Formula; Space group; System; experimental value; Theory; Remark; me* [m_0]
RbMg3CdP3; Pmm2; -; -; DFT (LDA); -; 0.37
C8H6Te2; P21/c; P = 1 GPa; -; r2SCAN+D3(BJ); doubtful; 1.79
C12H6S6; C2/c; -; -; vdW-DF3-opt1; -; 2.58
chalcopyrite CdSiP2; -; -1.5% equibiaxial strain in (001); -; DFT (LDA); -; 0.33
YCoZn4 intermetallic; F-43m; -; -; DFT (r2SCAN); doubtful: the gap is so narrow that the bands may be inverted; 0.77
C6H6IP; P21/m; -; -; r2SCAN+D3(BJ); -; 1.32
ZnSe (zinc selenide); P42/mnm; +1.5% equibiaxial strain in (100); unstrained ZnSe (F-43m): electron mass = 0.17 m_e; GLLB-SC; -; 0.13
SiF4; C2/c; at the lattice parameters of GeF4; -; MGGAC; -; 0.64
PdSiS; Pca21; -; -; DFT (r2SCAN); -; 0.19
KH2PO3S; Cm; +3% biaxial strain in the (001) plane; -; DFT (PBEsol); -; 0.45
C10H6S2; P-1; at 1 GPa; -; DFT (r2SCAN); -; 1.45
C4H12I4N2; P-1; -; -; r2SCAN+D3(BJ); doubtful; 1.34
Li2Ta2SeS3; P3m1; -; -; DFT (LDA); -; 0.45
Ga2AlB3N6; P-62m; -; -; r2SCAN+D3(BJ); -; 0.67
K2NaLaF6 (potassium sodium lanthanum fluoride); P4/mcc; -; -; BLYP+D3; -; 0.57
Ba4SrSe4S; Immm; -; -; DFT (PBEsol); doubtful; 0.39